Simulation summary

Formula	Symmetry	System	Functional	Atomic volume [Å3/atom]	lab value
Li2TaSbO6	P4/m	-	DFT (PBE)	11.5	-
lithium copper lead nitride (LiCuPbN2)	P-4m2	-	SevenNet-l3i5 (machine-learned potential)	13.6	-
Sn6SSe2Te3	C2/m	+1% equibiaxial strain in (001)	DFT-LDA	27.8	-
fcc Cu	-	-1.5% equibiaxial strain in (110)	DFT (PBE)	11.8	unstrained Cu (Fm-3m): volume = 11.81 Å³/atom (diffraction)
In2AlNAs2	I-4m2	-	DFT (PBE)	22.5	-
silver sulfide (Ag2S)	Cmcm	-	DFT (PBEsol)	19.4	Ag2S (P21/c): volume = 18.90 Å³/atom (diffraction)
S	P3121	+2.25% biaxial strain in the (0001) plane	PBE+D3(BJ)	24.8	unstrained S (Fddd): volume = 25.76 Å³/atom (298 K, diffraction)
NaCaHfNbO6	F-43m	-	MACE-MPA-0 (machine-learned potential)	13.4	-